Relaxed structures from a DFT study of interstitial Ti in HfZrO4 (Cmmm)

They can include metastable forms and reference structures, such as a clean host or a free molecule. Learned potentials proposed many of the starting structures, and made any amorphous part.

A periodic cell (Hf12O48TiZr12), relaxed in r2SCAN:
73
Lattice="6.855 -6.8707 0 -6.855 -6.8707 0 0 0 -9.7154" pbc="T T T"
Hf -6.827 -6.897 -9.714
O -2.123 -6.804 -9.683
O -1.337 -3.525 -9.68
Hf 3.368 -3.424 -9.713
O -1.416 -10.353 -9.609
O 4.812 -6.835 -9.611
O 0.078 -12.408 -8.123
Zr 0.046 -10.3 -8.108
O -3.448 -8.998 -8.088
O 3.43 -8.995 -8.105
O -0.03 -8.197 -8.102
Zr -3.482 -6.878 -8.098
Zr 3.352 -6.893 -8.111
O 0.037 -5.553 -8.093
O -3.498 -4.77 -8.096
O 3.321 -4.783 -8.122
Zr 0.022 -3.442 -8.101
O -0.014 -1.323 -8.089
O -1.326 -10.348 -6.49
O 1.36 -10.277 -6.488
O -4.816 -6.89 -6.49
O -2.118 -6.856 -6.49
Hf -0.047 -6.869 -6.488
O 2.037 -6.913 -6.491
Hf 6.809 -6.852 -6.49
O 4.722 -6.843 -6.49
Hf -3.411 -3.451 -6.49
O -1.341 -3.464 -6.488
Hf 3.442 -3.469 -6.489
O 1.356 -3.43 -6.488
O 0.075 -12.408 -4.857
Zr 0.043 -10.298 -4.868
O -3.446 -8.997 -4.889
O 3.426 -8.994 -4.876
O -0.034 -8.196 -4.873
Zr -3.481 -6.879 -4.878
Zr 3.35 -6.891 -4.871
O 0.038 -5.55 -4.883
O -3.496 -4.768 -4.885
O 3.317 -4.783 -4.856
Zr 0.023 -3.442 -4.88
O -0.011 -1.323 -4.891
O -1.417 -10.356 -3.369
O 4.811 -6.837 -3.37
Hf -6.827 -6.896 -3.266
Hf -0.051 -6.867 -3.26
O -2.122 -6.796 -3.299
Hf -3.41 -3.451 -3.262
O -1.336 -3.516 -3.295
Hf 3.367 -3.423 -3.265
O -4.777 -6.915 -3.222
O 1.317 -3.406 -3.219
O 1.315 -10.138 -3.106
O 2.083 -7.053 -3.111
O -0.076 -12.454 -1.632
Zr -0.31 -10.36 -1.631
O -3.376 -8.988 -1.632
O 3.773 -9.024 -1.631
Ti 1.698 -8.596 -1.633
O -0.378 -8.167 -1.632
Zr -3.378 -6.864 -1.631
Zr 3.705 -6.831 -1.633
O 0.024 -5.558 -1.631
O -3.483 -4.761 -1.633
O 3.472 -4.737 -1.632
Zr -0.081 -3.456 -1.632
O -0.084 -1.332 -1.631
O 1.312 -10.137 -0.153
O 2.081 -7.053 -0.158
O -4.776 -6.914 -0.043
Hf -0.049 -6.869 -0.002
Hf -3.409 -3.453 -0.003
O 1.318 -3.404 -0.041

A periodic cell (Hf12O48TiZr12, charge +1, atomic moments summing to 0.8 μB), relaxed in r2SCAN:
73
Lattice="6.855 -6.8707 0 -6.855 -6.8707 0 0 0 -9.7154" pbc="T T T"
Hf -3.453 -10.277 -9.689
O -1.366 -10.258 -9.686
Hf 3.391 -10.262 -9.702
O -4.756 -6.869 -9.684
Hf 0.032 -6.911 -9.704
O 4.789 -6.918 -9.687
O 1.324 -3.437 -9.685
Hf 0.018 -0.029 -9.688
O -0.005 -12.432 -8.087
Zr -0.004 -10.327 -8.084
O -3.449 -8.959 -8.088
O 3.368 -8.96 -8.085
O 0.055 -8.215 -8.088
Zr -3.381 -6.848 -8.087
Zr 3.427 -6.847 -8.088
O -0.023 -5.586 -8.087
O -3.409 -4.717 -8.085
O 3.428 -4.742 -8.085
Zr -0.051 -3.456 -8.086
O 0.017 -1.345 -8.086
Hf -3.451 -10.274 -6.486
O -1.367 -10.257 -6.487
O 1.325 -10.321 -6.452
Hf 3.392 -10.264 -6.469
O -2.049 -6.97 -6.452
O -4.756 -6.866 -6.488
Hf 0.032 -6.913 -6.47
O 2.1 -6.857 -6.452
O 4.789 -6.916 -6.488
O 1.324 -3.435 -6.488
O -1.382 -3.334 -6.451
Hf 0.021 -0.026 -6.484
O -0.056 -5.498 -4.955
O -3.372 -4.805 -4.952
O -0.07 -12.443 -4.883
Zr -0.064 -10.361 -4.862
Zr -3.435 -6.916 -4.867
Zr 3.491 -6.811 -4.865
O 3.49 -4.732 -4.884
Zr 0.005 -3.387 -4.865
O -3.476 -8.993 -4.827
O 0.044 -1.311 -4.828
O 3.235 -8.994 -4.696
O 0.185 -8.176 -4.698
Hf 0.017 -13.707 -3.229
O 1.33 -10.624 -3.228
O -1.37 -10.266 -3.229
Ti 1.711 -8.587 -3.231
O 4.793 -6.908 -3.229
O -4.763 -6.8 -3.229
O -2.098 -6.814 -3.229
Hf -0.054 -6.583 -3.231
O 2.093 -6.551 -3.231
Hf -3.377 -3.721 -3.227
O -1.334 -3.49 -3.228
O 1.331 -3.504 -3.228
Hf 3.406 -3.467 -3.229
O 3.236 -8.999 -1.76
O 0.19 -8.179 -1.762
O -0.067 -12.442 -1.574
Zr -0.067 -10.363 -1.594
O -3.475 -8.993 -1.63
Zr -3.437 -6.917 -1.591
Zr 3.487 -6.814 -1.597
O 3.493 -4.732 -1.574
Zr 0.004 -3.387 -1.59
O 0.044 -1.31 -1.631
O -0.059 -5.499 -1.505
O -3.377 -4.806 -1.502
O 1.323 -10.318 -0.005
O -2.05 -6.97 -0.006
O 2.099 -6.853 -0.006
O -1.383 -3.333 -0.005

A periodic cell (Hf12O48TiZr12, charge +2), relaxed in DD-RSH-CAM with forces of up to 0.10 eV/Å left:
73
Lattice="6.855 -6.8707 0 -6.855 -6.8707 0 0 0 -9.7154" pbc="T T T"
Hf 0.002 -13.729 -9.709
O -1.358 -10.345 -9.653
O -2.152 -6.825 -9.706
O 4.754 -6.846 -9.653
Hf -0.12 -6.739 -9.687
Hf -3.34 -3.58 -9.688
O -1.308 -3.495 -9.707
Hf 3.395 -3.462 -9.709
O 0.055 -12.367 -8.124
Zr 0.033 -10.25 -8.102
O -3.435 -9.025 -8.092
O 3.446 -9.029 -8.132
O -0.05 -8.162 -8.132
Zr -3.488 -6.939 -8.085
Zr 3.364 -6.941 -8.103
O 0.02 -5.512 -8.084
O -3.479 -4.808 -8.085
O 3.342 -4.824 -8.124
Zr 0.028 -3.381 -8.086
O -0.025 -1.295 -8.092
Hf -0.046 -13.678 -6.489
O -1.295 -10.314 -6.489
O 1.34 -10.239 -6.489
O 2.057 -6.951 -6.49
O -4.803 -6.904 -6.489
O -2.136 -6.888 -6.49
Hf -0.047 -6.879 -6.489
O 4.69 -6.877 -6.489
Hf 3.441 -3.512 -6.489
Hf -3.413 -3.442 -6.489
O -1.322 -3.432 -6.489
O 1.343 -3.416 -6.49
O 0.054 -12.367 -4.855
Zr 0.032 -10.249 -4.877
O -3.434 -9.025 -4.887
Zr -3.488 -6.939 -4.894
Zr 3.363 -6.941 -4.875
O 0.02 -5.512 -4.894
O -3.478 -4.808 -4.894
O 3.34 -4.824 -4.856
Zr 0.029 -3.382 -4.893
O -0.024 -1.296 -4.887
O 3.446 -9.029 -4.846
O -0.05 -8.162 -4.846
Hf 0.001 -13.729 -3.27
O -1.358 -10.345 -3.326
O -2.152 -6.825 -3.273
O 4.754 -6.846 -3.326
Hf -0.12 -6.739 -3.292
Hf -3.339 -3.581 -3.291
O -1.308 -3.495 -3.272
Hf 3.395 -3.462 -3.27
O -4.782 -6.92 -3.242
O 1.323 -3.4 -3.242
O 1.372 -10.084 -3.104
O 2.023 -7.105 -3.103
O -0.053 -12.418 -1.632
Zr -0.234 -10.367 -1.632
O -3.382 -9.014 -1.632
O 3.605 -9.044 -1.631
Ti 1.698 -8.596 -1.631
O -0.209 -8.146 -1.632
Zr -3.464 -6.933 -1.632
Zr 3.63 -6.824 -1.631
O -0.01 -5.501 -1.632
O -3.45 -4.819 -1.632
O 3.449 -4.773 -1.632
Zr 0.004 -3.387 -1.632
O -0.077 -1.306 -1.632
O 1.372 -10.086 -0.159
O 2.023 -7.106 -0.16
O -4.782 -6.92 -0.021
O 1.323 -3.4 -0.022

A periodic cell (Hf12O48TiZr12, charge +1, net moment 1 μB), relaxed in DD-RSH-CAM with forces of up to 0.16 eV/Å left:
73
Lattice="6.855 -6.8707 0 -6.855 -6.8707 0 0 0 -9.7154" pbc="T T T"
Hf -6.84 -6.868 -9.713
O -2.144 -6.812 -9.694
Hf -0.088 -6.797 -9.708
Hf -3.372 -3.523 -9.71
O -1.315 -3.509 -9.693
Hf 3.381 -3.452 -9.712
O -1.382 -10.354 -9.628
O 4.778 -6.834 -9.629
O 0.069 -12.384 -8.119
Zr 0.038 -10.273 -8.111
O -3.446 -9.007 -8.093
O 3.434 -9.014 -8.128
O -0.038 -8.177 -8.128
Zr -3.483 -6.908 -8.093
Zr 3.359 -6.919 -8.111
O 0.023 -5.532 -8.093
O -3.484 -4.787 -8.092
O 3.327 -4.808 -8.12
Zr 0.023 -3.412 -8.092
O -0.016 -1.312 -8.094
O -1.302 -10.327 -6.489
O 1.338 -10.253 -6.489
O -4.798 -6.895 -6.489
O -2.133 -6.876 -6.49
Hf -0.043 -6.878 -6.49
O 2.057 -6.938 -6.49
O 4.698 -6.864 -6.489
Hf 6.806 -6.833 -6.488
Hf 3.444 -3.488 -6.491
Hf -3.416 -3.442 -6.489
O -1.327 -3.444 -6.489
O 1.339 -3.425 -6.489
O 0.068 -12.383 -4.859
Zr 0.037 -10.272 -4.867
O -3.444 -9.008 -4.885
O 3.433 -9.013 -4.851
O -0.039 -8.177 -4.852
Zr -3.482 -6.909 -4.886
Zr 3.358 -6.918 -4.868
O 0.025 -5.533 -4.887
O -3.483 -4.788 -4.886
O 3.326 -4.807 -4.86
Zr 0.024 -3.413 -4.888
O -0.013 -1.313 -4.886
O 4.778 -6.836 -3.35
O -1.383 -10.357 -3.35
Hf -6.84 -6.868 -3.267
O -2.144 -6.812 -3.286
Hf -0.087 -6.797 -3.269
Hf -3.372 -3.523 -3.271
O -1.315 -3.508 -3.286
Hf 3.381 -3.452 -3.265
O -4.769 -6.92 -3.232
O 1.31 -3.401 -3.232
O 1.338 -10.125 -3.117
O 2.058 -7.063 -3.119
O -0.071 -12.43 -1.632
Zr -0.27 -10.347 -1.631
O -3.374 -9.002 -1.632
O 3.705 -9.032 -1.631
Ti 1.698 -8.595 -1.631
O -0.308 -8.159 -1.632
Zr -3.419 -6.906 -1.631
Zr 3.665 -6.844 -1.633
O 0.003 -5.519 -1.631
O -3.462 -4.801 -1.633
O 3.466 -4.761 -1.631
Zr -0.04 -3.414 -1.632
O -0.085 -1.317 -1.631
O 1.338 -10.127 -0.145
O 2.058 -7.066 -0.145
O -4.769 -6.918 -0.032
O 1.31 -3.4 -0.031

A periodic cell (Hf12O48TiZr12), relaxed in DD-RSH-CAM:
73
Lattice="6.855 -6.8707 0 -6.855 -6.8707 0 0 0 -9.7154" pbc="T T T"
Hf -3.411 -10.29 -9.699
O -1.325 -10.252 -9.697
O 1.335 -10.313 -9.693
Hf 3.414 -10.273 -9.703
O -4.761 -6.877 -9.688
Hf 0.01 -6.9 -9.703
O 2.088 -6.858 -9.693
O 4.748 -6.925 -9.697
Hf 6.833 -6.884 -9.698
O 1.329 -3.428 -9.688
O -0.029 -12.422 -8.087
Zr -0.02 -10.316 -8.087
O -3.435 -8.964 -8.086
O 3.397 -8.968 -8.086
O 0.026 -8.206 -8.087
Zr -3.411 -6.866 -8.087
Zr 3.443 -6.858 -8.085
O -0.039 -5.563 -8.086
O 3.452 -4.752 -8.086
O -3.393 -4.741 -8.087
Zr -0.021 -3.438 -8.085
O 0.003 -1.34 -8.086
Hf -3.411 -10.291 -6.474
O 1.335 -10.316 -6.479
Hf 3.413 -10.275 -6.471
O -1.325 -10.249 -6.476
O -2.088 -6.957 -6.454
O -4.761 -6.876 -6.485
Hf 0.009 -6.901 -6.471
O 2.088 -6.861 -6.479
O 4.748 -6.923 -6.476
Hf 6.834 -6.885 -6.473
O 1.33 -3.426 -6.485
O -1.343 -3.347 -6.454
O -0.05 -5.48 -4.951
O -3.38 -4.823 -4.951
O -0.065 -12.435 -4.885
Zr -3.46 -6.926 -4.864
O 3.487 -4.74 -4.884
Zr 0.028 -3.378 -4.864
Zr 0.027 -10.326 -4.843
O -3.456 -8.99 -4.824
Zr 3.394 -6.851 -4.841
O 0.024 -1.314 -4.825
O 3.262 -9.025 -4.702
O 0.163 -8.148 -4.702
Hf -0.029 -13.679 -3.228
O 1.344 -10.673 -3.23
O -1.311 -10.273 -3.229
Ti 1.711 -8.587 -3.228
O 4.734 -6.901 -3.228
O -4.77 -6.821 -3.229
O -2.133 -6.797 -3.229
Hf -0.07 -6.575 -3.229
O 2.079 -6.502 -3.229
Hf -3.363 -3.728 -3.229
O -1.298 -3.507 -3.229
O 1.339 -3.483 -3.229
Hf 3.452 -3.495 -3.23
O 3.26 -9.026 -1.755
O 0.161 -8.149 -1.755
O -0.063 -12.435 -1.573
Zr 0.03 -10.323 -1.617
O -3.456 -8.99 -1.632
Zr -3.461 -6.926 -1.594
Zr 3.395 -6.849 -1.615
O 3.487 -4.74 -1.572
Zr 0.029 -3.378 -1.594
O 0.025 -1.313 -1.633
O -0.051 -5.481 -1.507
O -3.383 -4.823 -1.506
O -2.089 -6.956 -0.004
O -1.343 -3.346 -0.004

A periodic cell (Hf12O48TiZr12, charge -1, net moment 1 μB), relaxed in DD-RSH-CAM:
73
Lattice="6.855 -6.8707 0 -6.855 -6.8707 0 0 0 -9.7154" pbc="T T T"
Hf -3.393 -10.302 -9.705
O 1.343 -10.311 -9.683
Hf 3.421 -10.287 -9.703
O -1.323 -10.246 -9.695
O -4.769 -6.883 -9.689
Hf 0.004 -6.885 -9.703
O 2.08 -6.861 -9.682
O 4.747 -6.931 -9.695
Hf 6.817 -6.87 -9.704
O 1.337 -3.422 -9.689
O -0.036 -12.416 -8.087
Zr -0.02 -10.306 -8.088
O -3.437 -8.972 -8.087
O 3.41 -8.979 -8.086
O 0.013 -8.195 -8.087
Zr -3.421 -6.878 -8.087
Zr 3.443 -6.868 -8.085
O -0.04 -5.542 -8.086
O -3.391 -4.762 -8.087
O 3.459 -4.758 -8.086
Zr -0.011 -3.426 -8.085
O 0.005 -1.332 -8.086
Hf -3.394 -10.304 -6.468
O 1.343 -10.313 -6.49
Hf 3.419 -10.29 -6.471
O -1.323 -10.243 -6.478
O -2.1 -6.956 -6.457
O -4.77 -6.881 -6.484
Hf 0.003 -6.887 -6.47
O 2.08 -6.864 -6.49
O 4.746 -6.929 -6.478
Hf 6.817 -6.872 -6.468
O 1.338 -3.421 -6.484
O -1.332 -3.348 -6.457
O -0.052 -12.428 -4.887
Zr -3.472 -6.933 -4.864
O -0.059 -5.468 -4.947
O -3.37 -4.835 -4.947
O 3.472 -4.747 -4.886
Zr 0.04 -3.371 -4.864
Zr 0.052 -10.288 -4.824
O -3.45 -8.996 -4.824
Zr 3.367 -6.892 -4.819
O 0.018 -1.307 -4.824
O 3.292 -9.055 -4.744
O 0.133 -8.12 -4.744
Hf -0.039 -13.653 -3.228
O 1.388 -10.681 -3.231
O -1.316 -10.297 -3.23
Ti 1.711 -8.588 -3.228
O 4.738 -6.878 -3.227
O -4.777 -6.831 -3.229
O -2.151 -6.808 -3.229
Hf -0.091 -6.587 -3.229
O 2.036 -6.495 -3.226
Hf -3.341 -3.717 -3.229
O -1.281 -3.495 -3.229
O 1.345 -3.473 -3.228
Hf 3.462 -3.522 -3.23
O 3.29 -9.054 -1.714
O 0.13 -8.119 -1.713
O -0.049 -12.427 -1.571
Zr 0.056 -10.282 -1.639
O -3.45 -8.996 -1.633
Zr -3.472 -6.933 -1.594
Zr 3.371 -6.887 -1.633
O 3.474 -4.747 -1.57
Zr 0.04 -3.37 -1.594
O 0.018 -1.307 -1.634
O -0.061 -5.468 -1.511
O -3.373 -4.835 -1.51
O -2.1 -6.955 0
O -1.332 -3.347 0

A periodic cell (Hf12O48TiZr12, charge -2), relaxed in DD-RSH-CAM:
73
Lattice="6.855 -6.8707 0 -6.855 -6.8707 0 0 0 -9.7154" pbc="T T T"
O 1.341 -10.339 -9.681
O 4.783 -6.968 -9.69
O -4.75 -6.903 -9.697
O 2.071 -6.876 -9.668
Hf 6.811 -6.877 -9.713
Hf -3.419 -3.462 -9.71
O 1.347 -3.438 -9.7
O -0.024 -12.422 -8.097
Zr -0.017 -10.313 -8.098
O -3.418 -9.002 -8.097
O 3.423 -9.024 -8.096
O -0.003 -8.208 -8.098
Zr -3.405 -6.919 -8.098
Zr 3.45 -6.9 -8.097
O -0.036 -5.547 -8.097
O -3.387 -4.803 -8.096
O 3.474 -4.778 -8.097
Zr 0 -3.431 -8.097
O 0.047 -1.348 -8.096
Hf -3.389 -10.336 -6.47
O -1.312 -10.27 -6.477
O 1.341 -10.341 -6.512
O -2.084 -6.964 -6.468
O 4.783 -6.965 -6.506
O -4.749 -6.9 -6.496
Hf 0.043 -6.887 -6.476
O 2.071 -6.881 -6.525
Hf 6.811 -6.878 -6.48
Hf -3.419 -3.463 -6.483
O -1.319 -3.359 -6.471
O 1.346 -3.437 -6.494
O -0.088 -5.461 -4.96
O 0.018 -12.418 -4.909
Zr 0.07 -10.298 -4.852
O 3.232 -9.08 -4.859
Zr -3.453 -6.935 -4.876
O -3.359 -4.841 -4.924
O 3.478 -4.74 -4.886
Zr 0.057 -3.37 -4.872
O -3.435 -9.005 -4.844
O 0.033 -1.311 -4.835
O 0.135 -8.139 -4.738
Zr 3.381 -6.943 -4.73
Hf 0.003 -13.651 -3.238
O 1.377 -10.615 -3.241
O -1.282 -10.278 -3.24
Ti 1.766 -8.519 -3.237
O -2.14 -6.856 -3.239
O -4.745 -6.844 -3.239
O 4.855 -6.705 -3.238
Hf -0.094 -6.588 -3.239
O 1.97 -6.403 -3.241
Hf -3.335 -3.622 -3.238
O 1.354 -3.456 -3.239
Hf 3.483 -3.531 -3.239
O -1.277 -3.428 -3.239
O 0.13 -8.14 -1.74
Zr 3.382 -6.94 -1.746
O 0.02 -12.418 -1.57
Zr 0.072 -10.295 -1.63
O 3.229 -9.08 -1.617
O -3.434 -9.005 -1.633
Zr -3.453 -6.934 -1.601
O -3.36 -4.841 -1.554
O 3.479 -4.741 -1.591
Zr 0.057 -3.369 -1.605
O 0.033 -1.311 -1.643
O -0.088 -5.461 -1.519
Hf -3.389 -10.336 -0.009
O -1.312 -10.272 -0.001
O -2.084 -6.961 -0.01
Hf 0.045 -6.886 -0.003
O -1.319 -3.359 -0.008

A periodic cell (Hf12O48TiZr12, charge +2, net moment 2 μB), relaxed in DD-RSH-CAM with forces of up to 0.16 eV/Å left:
73
Lattice="6.855 -6.8707 0 -6.855 -6.8707 0 0 0 -9.7154" pbc="T T T"
Hf -6.813 -6.892 -9.697
O -2.128 -6.809 -9.692
Hf -0.087 -6.784 -9.702
Hf -3.345 -3.519 -9.702
O -1.304 -3.495 -9.693
Hf 3.381 -3.412 -9.697
O -1.366 -10.34 -9.641
O 4.789 -6.835 -9.641
O 0.073 -12.377 -8.129
Zr 0.05 -10.262 -8.103
O -3.431 -8.995 -8.087
O 3.436 -9.003 -8.129
O -0.013 -8.171 -8.129
Zr -3.469 -6.895 -8.083
Zr 3.374 -6.912 -8.104
O 0.043 -5.528 -8.097
O -3.474 -4.776 -8.097
O 3.35 -4.797 -8.128
Zr 0.037 -3.408 -8.084
O -0.002 -1.308 -8.087
Hf -0.032 -13.683 -6.49
O -1.287 -10.317 -6.489
O 1.348 -10.251 -6.489
O -4.785 -6.877 -6.489
O -2.115 -6.861 -6.49
Hf -0.025 -6.876 -6.489
O 2.075 -6.923 -6.49
O 4.71 -6.858 -6.489
Hf 3.455 -3.491 -6.49
Hf -3.406 -3.428 -6.489
O -1.316 -3.442 -6.49
O 1.353 -3.426 -6.489
O 0.072 -12.378 -4.85
Zr 0.05 -10.262 -4.876
O -3.43 -8.996 -4.892
O 3.436 -9.003 -4.85
O -0.013 -8.172 -4.85
Zr -3.468 -6.895 -4.896
Zr 3.373 -6.912 -4.875
O 0.043 -5.527 -4.882
O -3.474 -4.776 -4.882
O 3.35 -4.796 -4.85
Zr 0.037 -3.409 -4.895
O -0.001 -1.308 -4.892
O -1.366 -10.34 -3.338
Hf -6.813 -6.892 -3.281
O -2.128 -6.81 -3.286
Hf -0.087 -6.785 -3.278
O 4.789 -6.834 -3.338
Hf -3.345 -3.519 -3.278
O -1.304 -3.494 -3.286
Hf 3.381 -3.412 -3.281
O -4.755 -6.906 -3.232
O 1.323 -3.398 -3.232
O 1.332 -10.122 -3.081
O 2.091 -7.052 -3.08
O -0.099 -12.44 -1.631
Zr -0.309 -10.43 -1.631
O -3.37 -8.987 -1.631
O 3.685 -9.011 -1.632
Ti 1.711 -8.587 -1.631
O -0.262 -8.163 -1.632
Zr -3.408 -6.896 -1.632
Zr 3.732 -6.745 -1.631
O -0.005 -5.516 -1.632
O -3.427 -4.788 -1.632
O 3.522 -4.734 -1.631
Zr -0.024 -3.408 -1.632
O -0.062 -1.317 -1.631
O 1.332 -10.122 -0.182
O 2.091 -7.053 -0.182
O -4.755 -6.906 -0.032
O 1.323 -3.398 -0.032

A periodic cell (Hf12O48TiZr12, net moment 2 μB), relaxed in DD-RSH-CAM with forces of up to 0.10 eV/Å left:
73
Lattice="6.855 -6.8707 0 -6.855 -6.8707 0 0 0 -9.7154" pbc="T T T"
Hf -3.421 -10.296 -9.698
O -1.33 -10.262 -9.698
O 1.324 -10.313 -9.705
Hf 3.411 -10.28 -9.704
O -2.089 -6.955 -9.714
O -4.76 -6.881 -9.69
Hf 0.013 -6.893 -9.704
O 2.098 -6.86 -9.705
O 4.754 -6.914 -9.698
Hf 6.842 -6.879 -9.697
O 1.328 -3.423 -9.69
O -1.342 -3.349 -9.713
O -0.02 -12.417 -8.087
Zr -0.005 -10.311 -8.085
O -3.436 -8.971 -8.087
O 3.394 -8.968 -8.086
O 0.029 -8.206 -8.088
Zr -3.409 -6.867 -8.087
Zr 3.428 -6.864 -8.087
O -0.026 -5.554 -8.087
O 3.443 -4.758 -8.086
O -3.406 -4.75 -8.087
Zr -0.023 -3.437 -8.085
O 0.005 -1.332 -8.086
Hf -3.418 -10.295 -6.475
O -1.331 -10.26 -6.474
O 1.326 -10.314 -6.467
Hf 3.41 -10.281 -6.469
O -2.089 -6.955 -6.46
O -4.76 -6.88 -6.483
Hf 0.012 -6.894 -6.47
O 2.099 -6.862 -6.468
O 4.754 -6.912 -6.474
Hf 6.844 -6.878 -6.474
O 1.329 -3.422 -6.483
O -1.343 -3.349 -6.459
O -0.054 -12.423 -4.884
Zr -3.454 -6.925 -4.867
O -0.059 -5.478 -4.946
O -3.371 -4.825 -4.944
O 3.476 -4.752 -4.884
Zr 0.023 -3.378 -4.867
Zr -0.01 -10.316 -4.842
O -3.453 -8.997 -4.826
Zr 3.435 -6.857 -4.844
O 0.021 -1.307 -4.826
O 3.284 -9.023 -4.742
O 0.138 -8.148 -4.742
Hf -0.007 -13.675 -3.228
O 1.369 -10.634 -3.228
O -1.332 -10.296 -3.228
Ti 1.71 -8.588 -3.229
O 4.755 -6.878 -3.229
O -4.766 -6.826 -3.229
O -2.141 -6.816 -3.229
Hf -0.085 -6.596 -3.231
O 2.055 -6.542 -3.23
Hf -3.347 -3.708 -3.228
O -1.29 -3.487 -3.229
O 1.335 -3.478 -3.229
Hf 3.43 -3.499 -3.229
O 3.285 -9.026 -1.716
O 0.139 -8.15 -1.716
O -0.053 -12.423 -1.573
Zr -0.011 -10.317 -1.614
O -3.453 -8.997 -1.631
Zr -3.455 -6.925 -1.591
Zr 3.433 -6.858 -1.615
O 3.476 -4.751 -1.574
Zr 0.022 -3.379 -1.592
O 0.022 -1.306 -1.631
O -0.06 -5.479 -1.514
O -3.373 -4.825 -1.512

A periodic cell (Hf12O48TiZr12, charge -2, net moment 2 μB), relaxed in DD-RSH-CAM:
73
Lattice="6.855 -6.8707 0 -6.855 -6.8707 0 0 0 -9.7154" pbc="T T T"
O -2.139 -6.812 -9.694
O -1.299 -3.494 -9.696
O -1.414 -10.38 -9.59
O 4.867 -6.844 -9.562
O 0.098 -12.407 -8.117
Zr 0.03 -10.3 -8.119
O -3.447 -8.971 -8.086
O 3.478 -8.98 -8.097
O -0.065 -8.202 -8.089
Zr -3.456 -6.855 -8.099
Zr 3.384 -6.869 -8.145
O 0.027 -5.547 -8.102
O -3.453 -4.759 -8.104
O 3.328 -4.765 -8.117
Zr 0.025 -3.448 -8.105
O 0.035 -1.334 -8.087
Hf -3.393 -10.324 -6.485
O -1.323 -10.348 -6.496
O 1.359 -10.275 -6.503
Hf 3.431 -10.3 -6.494
O -4.774 -6.861 -6.489
Hf -0.007 -6.869 -6.487
O 2.069 -6.901 -6.479
Hf 6.82 -6.852 -6.491
O -2.117 -6.842 -6.487
O 4.749 -6.83 -6.484
O -1.314 -3.461 -6.491
O 1.342 -3.441 -6.491
O 0.1 -12.408 -4.861
O -3.467 -8.969 -4.893
O 3.488 -8.977 -4.885
O -0.05 -8.197 -4.884
Zr -3.458 -6.86 -4.874
Zr 3.395 -6.872 -4.856
O 0.024 -5.542 -4.878
O -3.456 -4.755 -4.877
O 3.324 -4.767 -4.862
Zr 0.027 -3.451 -4.881
O 0.017 -1.333 -4.891
Zr 0.046 -10.303 -4.828
O -1.449 -10.333 -3.421
O 4.839 -6.794 -3.389
O -2.137 -6.802 -3.289
O -1.296 -3.489 -3.28
Hf -3.386 -3.416 -3.258
Hf 3.395 -3.408 -3.25
Hf 0.015 -0.024 -3.256
O 1.383 -10.089 -3.18
O 2.082 -7.064 -3.215
O -4.75 -6.882 -3.24
Hf -0.027 -6.9 -3.247
O 1.308 -3.42 -3.242
Zr -0.212 -10.357 -1.662
O 0.017 -12.448 -1.635
O 3.786 -8.989 -1.63
O -3.432 -8.947 -1.629
Ti 1.698 -8.568 -1.629
O -0.406 -8.187 -1.639
Zr -3.393 -6.846 -1.633
Zr 3.626 -6.808 -1.607
O 0.018 -5.554 -1.629
O -3.449 -4.747 -1.634
O 3.399 -4.724 -1.628
Zr -0.03 -3.461 -1.629
O -0.002 -1.355 -1.633
O 1.347 -10.118 -0.064
O 2.055 -7.094 -0.056
Hf -3.445 -10.277 -0.006
Hf -6.827 -6.893 -0.014
O -4.74 -6.883 -0.023
Hf -0.04 -6.903 -0.014
Hf -3.405 -3.412 -0.011
O 1.319 -3.421 -0.021

A periodic cell (Hf12O48TiZr12, charge -1, net moment 3 μB), relaxed in DD-RSH-CAM:
73
Lattice="6.855 -6.8707 0 -6.855 -6.8707 0 0 0 -9.7154" pbc="T T T"
Hf -3.406 -10.307 -9.702
O 1.334 -10.28 -9.683
Hf 3.385 -10.283 -9.7
O -1.346 -10.24 -9.697
O -4.752 -6.887 -9.686
Hf 0.038 -6.891 -9.699
O 2.089 -6.893 -9.683
O 4.769 -6.936 -9.698
Hf 6.828 -6.868 -9.701
O 1.32 -3.418 -9.686
O -0.025 -12.409 -8.087
Zr -0.016 -10.305 -8.086
O -3.451 -8.976 -8.087
O 3.415 -8.981 -8.086
O 0.008 -8.193 -8.087
Zr -3.399 -6.882 -8.086
Zr 3.439 -6.87 -8.087
O -0.028 -5.545 -8.087
O -3.404 -4.758 -8.087
O 3.448 -4.765 -8.086
Zr -0.033 -3.421 -8.085
O 0.019 -1.328 -8.086
Hf -3.404 -10.306 -6.471
O 1.334 -10.281 -6.489
Hf 3.385 -10.284 -6.474
O -1.346 -10.238 -6.475
O -2.081 -6.97 -6.457
O -4.752 -6.886 -6.487
Hf 0.038 -6.891 -6.473
O 2.089 -6.895 -6.49
O 4.769 -6.935 -6.476
Hf 6.829 -6.868 -6.471
O 1.321 -3.416 -6.487
O -1.351 -3.334 -6.457
O -0.083 -5.465 -4.959
O -3.348 -4.838 -4.959
O 0.003 -12.416 -4.893
Zr -3.453 -6.94 -4.876
O 3.42 -4.759 -4.893
Zr 0.023 -3.363 -4.876
Zr -0.007 -10.298 -4.779
O -3.466 -9.001 -4.821
Zr 3.43 -6.876 -4.779
O 0.033 -1.302 -4.821
O 3.268 -9.051 -4.708
O 0.153 -8.123 -4.707
Hf 0.016 -13.646 -3.228
O 1.449 -10.673 -3.228
O -1.417 -10.432 -3.23
Ti 1.711 -8.587 -3.229
O -4.738 -6.82 -3.229
O -2.142 -6.808 -3.229
O 4.84 -6.742 -3.228
Hf -0.1 -6.547 -3.23
O 1.974 -6.501 -3.23
Hf -3.332 -3.756 -3.229
O -1.29 -3.495 -3.229
O 1.306 -3.484 -3.229
Hf 3.407 -3.528 -3.229
O 3.27 -9.051 -1.75
O 0.155 -8.124 -1.75
Zr -0.006 -10.298 -1.678
Zr 3.43 -6.877 -1.679
O 0.003 -12.416 -1.564
O -3.465 -9.002 -1.636
Zr -3.454 -6.94 -1.582
O 3.42 -4.758 -1.565
Zr 0.021 -3.364 -1.582
O 0.034 -1.302 -1.636
O -0.084 -5.465 -1.499
O -3.349 -4.839 -1.498
O -2.082 -6.969 0
O -1.35 -3.333 0
